First-principles data

1. SnGeSb₄Te₈ (Cm, No. 8), 2D form, 1-layer slab: DFT-r2SCAN (remark: doubtful) ionization potential 5.1 eV
2. CuPt-ordered GaInP₂(112̄0) surface (R3m, No. 160), 4.1 Å thick film: PBEsol+D3(BJ) ionization potential 5.6 eV
3. wurtzite BeSe(112̄0) surface, 14.6 Å thick film: DFT-PBE ionization potential 5.9 eV
4. Na2MnCl4 (Pbam), (010) surface, 11.7 Å film: revPBE ionization potential 5.3 eV
5. B2 KI(110) surface, 6.1 Å thick film: PBE0@PBE ionization potential 6.2 eV [experimental value: KI (Fm-3m): ionisation energy = 7.19 eV (photoelectric threshold)]
6. zinc-blende GaP(110) surface, 5.8 Å thick film: DFT-PBE ionization potential 5.4 eV [experimental value: ionisation energy = 5.95 eV ((110) face)]
7. wurtzite AlN (P63mc), (11-20) surface, 4.7 Å film: r2SCAN+D4 ionization potential 5.5 eV [experimental value: AlN (P63mc): ionisation energy = 9.5 eV (air-exposed epitaxial film, unchanged after sputter and anneal, synchrotron ARUPS)]
8. 3R-MoS₂, 2D form, 3-layer-thick film: r2SCAN+rVV10 (remark: doubtful) ionization potential 5.5 eV [experimental value: MoS2 (2H monolayer, P63/mmc): ionisation energy = 6.02 eV (monolayer, UPS)]